Computed values

1. O1 Se1 Th1 [P4/nmm]: hybrid DFT (HSE06) calculated E_gap 1.5 eV; vs measured: band gap = 1.65 eV (single crystal, single-crystal optical absorption)
2. lanthanum copper iron oxide La2CuFeO6 [Fm-3m]: r2SCAN+U electron effective mass for density of states calculations 1.52 m0, minimum energy separation to the next conduction band for states near the CBM 1.76 eV, m*e along the lightest axis 0.82 m0, heaviest principal electron mass 0.82 m0, interband spacing to the next-higher band at the electron band edge 1.97 eV, hole density-of-states effective mass 3.22 m0